Q: What does r2SCANh give for Rh?
A: The characteristic Debye temperature Θ is 515 K.
In the lab, it shows a Debye temperature of 480 K (low-temperature value).

Q: What does r2SCANh give for NdAlGe (I41md)?
A: The characteristic Debye temperature Θ is 369 K.

Q: What does HSEsol give for rhombohedral Sb?
A: The characteristic Debye temperature Θ is 234 K.
In experiments on Sb (R-3m), the Debye temperature is 200 K (calorimetric, heat capacity Debye fit).

Task: estimate the PBE0 result for C15 HfZn$_2$.
Answer: characteristic Debye temperature Θ 359 K
Experimentally, it has a Debye temperature of 289 K (cubic Laves, MgCu2 type, calorimetric, low-temperature heat capacity).

Task: estimate the HSE06+D3 result for rock-salt FK.
Answer: characteristic Debye temperature Θ 342 K
In experiments on it, the Debye temperature is 333 K (rocksalt, calorimetric, low-temperature limit).

Task: estimate the PBE0 result for Rh$_3$Ti (Pm$\bar{3}$m, #221).
Answer: characteristic Debye temperature Θ 536 K
In experiments on Rh3Ti (Pm-3m), the Debye temperature is 526 K (calorimetric).

Q: What does HSE06+D3 give for marokite (CaMn$_2$O$_4$)?
A: The characteristic Debye temperature Θ is 636 K.

Task: estimate the r2SCAN0 result for Na$_2$OSb$_2$Ti$_2$ (I4/mmm, #139).
Answer: characteristic Debye temperature Θ 346 K
In the lab, it shows a Debye temperature of 209 K (calorimetric, low-temperature heat capacity fit).

Q: What does HSEsol give for Ni3Sn-type CdMg$_3$?
A: The characteristic Debye temperature Θ is 321 K.
Experimentally, it has a Debye temperature of 290 K (measured at about half the Debye temperature).

Q: What does r2SCAN0 give for alpha-ClCs?
A: The characteristic Debye temperature Θ is 168 K.
As measured, it has a Debye temperature of 175 K.

Q: What does B3LYP give for FeSi$_2$ (Cmce, #64)?
A: The characteristic Debye temperature Θ is 735 K.
Experimentally, it has a Debye temperature of 630 K (0 K, calorimetric, heat capacity).

Task: estimate the PBE0 result for epsilon-FeSi (P2$_1$3, #198).
Answer: characteristic Debye temperature Θ 665 K
In the lab, it shows a Debye temperature of 680 K (single crystal, from elastic constants, from measured low-temperature elastic constants).

Task: estimate the B3LYP result for cubic CaF$_2$.
Answer: characteristic Debye temperature Θ 502 K
As measured, CaF2 (Fm-3m) has a Debye temperature of 470 K (calorimetric, fit at T near theta/2).

Task: estimate the B3LYP result for Ru.
Answer: characteristic Debye temperature Θ 559 K
When it is measured, the Debye temperature is 600 K (hexagonal).

Q: What does r2SCAN0 give for hcp Y?
A: The characteristic Debye temperature Θ is 287 K.
In experiments on Y (P63/mmc), the Debye temperature is 214 K (298 K, calorimetric).

Q: What does HSEsol give for half-Heusler TiNiSn (F-43m)?
A: The characteristic Debye temperature Θ is 428 K.
As measured, it has a Debye temperature of 417 K (calorimetric, low-temperature specific heat).

Q: What does HSE06+D3 give for AlB2-type B$_2$Cr (P6/mmm, #191)?
A: The characteristic Debye temperature Θ is 1092 K.
Experimentally, it has a Debye temperature of 726 K.

Task: estimate the PBE0 result for Ag$_3$Ba$_4$Ge$_{20}$ (Pm$\bar{3}$n, #223) (remark: perhaps far from converged in the k-mesh).
Answer: characteristic Debye temperature Θ 218 K
Experimentally, it has a Debye temperature of 240 K (type-I clathrate, diffraction, single-crystal XRD ADPs).

Task: estimate the hybrid DFT (HSE06) result for W.
Answer: characteristic Debye temperature Θ 404 K
In the lab, it shows a Debye temperature of 310 K (3-layer polytype, calorimetric, fitted where Cm = half of 3R).

Task: estimate the HSEsol result for zinc-blende GaAs (F-43m).
Answer: characteristic Debye temperature Θ 356 K
In the lab, it shows a Debye temperature of 340 K (zincblende).

Task: estimate the HSE06+D3 result for CdSiP2 (I-42d).
Answer: characteristic Debye temperature Θ 396 K
Experiment gives CdSiP2 (I-42d) a Debye temperature of 282 K (chalcopyrite).

Task: estimate the HSEsol result for Ta (Im$\bar{3}$m, #229).
Answer: characteristic Debye temperature Θ 267 K
Experiment gives it a Debye temperature of 230 K (bcc, calorimetric).

Q: What does PBE0 give for CdO (Fm-3m)?
A: The characteristic Debye temperature Θ is 364 K.
Experiment gives CdO (Fm-3m) a Debye temperature of 415 K (cubic).

Task: estimate the r2SCAN0 result for α-Zr.
Answer: characteristic Debye temperature Θ 345 K
In experiments on Zr (P63/mmc), the Debye temperature is 290 K (compiled low-temperature limit).